First-principles data

Within GGA-PBEsol, CuZr4As (P4/mcc) is found to have a density of states within about 0.4 eV of the Fermi energy of 0.898 states/eV per atom.
Within r²SCAN, neutral Va_As (site 4 of 5) in B6As5Sb (Pm) (supercell size: 48 atoms) is found to have a calculated largest spacing between adjacent energy levels near the Fermi level of 0.235 eV and a calculated energy separation between the highest filled and lowest empty states of 0.000 eV.
The (100) surface of Ga2Y2Mg (P4/mbm) (7.3 Å thick layer) was studied in HSE, where its calculated band gap Eg equals 0.00 eV.
Fe_Pt in PtTa (Pmma) (1/16 substitution) was studied in HSEsol, where its density of states within about 0.4 eV of the Fermi energy equals 0.582 states/eV per atom.
Neutral Va_N in anti-ReO3-type Na3N (supercell of 32 atoms, under nitrogen-rich conditions) was studied in DFT-LDA, where its formation enthalpy equals 0.67 eV.
Within DD-PBE0, Se substituting for Br (site 2 of 5) in CsHf2Br9 (P2/c) (1 in 36) (remark: doubtful) is found to have a calculated largest spacing between adjacent energy levels near the Fermi level of 3.227 eV.
Within GGA-PBEsol, the (100) surface of In3NSb2 (I-4m2) (6.3 Å thick layer) is found to have a density of states within about 0.2 eV of the Fermi energy of 0.285 states/eV per atom.
Ga3BN2As2 (Cm) was studied in r²SCAN, where its cell parameter a equals 12.78 Å, its b equals 3.449 Å and its lattice parameter c equals 5.962 Å.
Neutral Zn_Sc (next to 1 Ni, 6 Sc and 7 Zn) in Zn5NiSc6 (Cmmm) (pure-element reservoirs, 36-atom supercell) was studied in vdW-DF (remark: doubtful: it includes the strain energy of another functional's geometry), where its formation enthalpy equals 0.37 eV.
Within DFT-LDA, Ni2RuW (I-4m2) (remark: doubtful: it includes the strain energy of another functional's geometry) is found to have an E_form of -0.06 eV per atom.
Within vdW-DF2, the (101) surface of ZnMg2Ba3 (P4/mmm) (11.7 Å thick layer) is found to have a density of states within about 0.2 eV of the Fermi energy of 1.054 states/eV per atom.
Neutral At_i in AlSeAt (C2/m) (supercell size: 36 atoms) was studied in rVV10, where its maximum host-atom displacement Δr_max equals 1.218 Å.
Neutral Va_Mg (next to 4 Mg, 8 Rh and 2 Si) in Rh3Mg2Si (Cmmm) (pure-element reservoirs, 36-atom supercell) was studied in r²SCAN, where its formation enthalpy equals 2.98 eV.
The (11-20) surface of FeCoNi3 (R3m) (6.1 Å film) was studied in GGA-PBEsol, where its workfunction equals 4.51 eV.
Neutral Ru_Pt (5-fold site) in Pt3RuCa2Si4 (P-4m2) (supercell size: 30 atoms) was studied in GGA-PBEsol, where its density of states within about 0.4 eV of the Fermi energy equals 0.422 states/eV per atom.
Within optPBE-vdW, Al25Te2P27 (Imm2) (middle dopant pair) (remark: doubtful) is found to have an energy change ΔE on forming the pair from isolated defects of -0.246 eV.
Within rev-vdW-DF2, Pb substituting for In in SrNi4In2 (I4/mcm) (1 in 8) (remark: doubtful: it includes the strain energy of another functional's geometry) is found to have a substitutional energy of 0.74 eV.
Within MS-B86bl, Zn_Pt (site 2 of 2) in Pt3Si (Pnma) (1/24 substitution) (remark: doubtful: it includes the strain energy of another functional's geometry) is found to have a substitutional energy of 0.44 eV.
Within HSE, the (100) surface of Cd5S2Se3 (Imm2) (6.3 Å film) is found to have an E_vac − E_CBM of 3.80 eV.
Within rMS-RPBEl, Hf3PdNiAuAl3 (P3) is found to have a density of states within about 0.4 eV of the Fermi energy of 0.528 states/eV per atom.
Within r²SCAN, Si substituting for Al in YPd2Al (P63/mmc) (1 in 8) is found to have a substitutional energy of 0.23 eV.
Within r²SCAN, the (11-20) surface of NiIr2Ru3 (P3m1) (4.0 Å thick layer) is found to have a density of states within about 0.2 eV of the Fermi energy of 1.658 states/eV per atom.
Within GGA-PBEsol, the (100) surface of ZnCd2S2Te (Imm2) (6.2 Å thick layer) (remark: doubtful: the cells may differ in a second way, such as a distortion that only some of them made, so their differences needn't come from the stated change) is found to have an E_vac − E_CBM of 3.93 eV.
The (100) surface of CdCsAs (P4/nmm) (11.5 Å thick layer) was studied in HSE, where its calculated band gap Eg equals 0.77 eV.
Within HSE, Pt4RhTa5 (P4/mmm) (remark: doubtful: it includes the strain energy of another functional's geometry) is found to have an E_form of -0.74 eV per atom.
Within HSE, Ni_Al in rhombohedral perovskite AlLaO3 (doped with 12.5% nickel) is found to have a calculated largest spacing between adjacent energy levels near the Fermi level of 1.952 eV, a calculated energy separation between the highest filled and lowest empty states of 1.599 eV, a net μ_spin per cell of 1 μ_B and a maximum local spin moment of 0.911 μ_B. In experiments on undoped AlLaO3 (R-3c), the band gap is 5.6 eV (single crystal, optical measurement).
Within PBEsol+DMFT, 2H-NbSe2 is found to have a maximum long-time d-shell magnetic moment in the paramagnetic phase of 0.291 μ_B and a largest unscreened (instantaneous) d-shell local moment of 1.713 μ_B.
Within SG4, Al_Cd (site 2 of 2) in Cd3Mg2S5 (R-3m) (1/9 substitution) (remark: doubtful) is found to have a substitutional energy of -0.40 eV.
Within GGA-PBEsol, PtCuF6 (P-1) is found to have a maximum local spin moment of 0.652 μ_B.
Within GGA-PBEsol, a neutral As vacancy (site 1 of 3) in GaAl5PAs5 (R3) (24-atom cell, from the pure elements) (remark: doubtful) is found to have a formation enthalpy of 3.83 eV.
Within DFT-LDA, I_Se (next to 4 Hg) in ZnHg2Se3 (P3m1) (1/12 substitution) (remark: doubtful: it includes the strain energy of another functional's geometry) is found to have a substitutional energy of 0.17 eV.
Sc3Ir2Zn (P4/mmm) was studied in PET-OMAD-S (machine-learned potential) (remark: without LO-TO splitting), where its highest Γ-point phonon frequency equals 297 cm^-1.